Simulation summary

Compound, Symmetry, System, Functional, Result, experiment
CoNiO4, -, "sheet, +2% uniaxial strain along a shortest lattice vector", GGA-PBEsol, lattice parameter a 2.843 Å; lattice constant b 4.802 Å; average nearest-neighbor distance ⟨d_NN⟩ 1.852 Å; thickness t measured between outermost atomic centres 1.836 Å; minimum first-shell coordination distance d_min of Ni 1.857 Å; longest Ni bond length in the first coordination shell 1.871 Å, -
cubic Cl6 Cs1 Rb1 Sn1, F-43m, -, PET-OMat-S (machine-learned potential), v_L (polycrystal) 2.218 km s⁻¹; transverse sound velocity v_t of the polycrystalline aggregate 1.238 km s⁻¹; Θ_D (elastic) 127.7 K, -
cubic ordered Mg0.5Zn0.5Al2O4, F-43m, -, HSE06@PBE, computed min. direct gap 6.373 eV, -
A15 V3Si, Pm-3n, -, PET-OMat-S (machine-learned potential), V/N 13.0 Å³/atom, volume 13.03 Å³/atom (diffraction)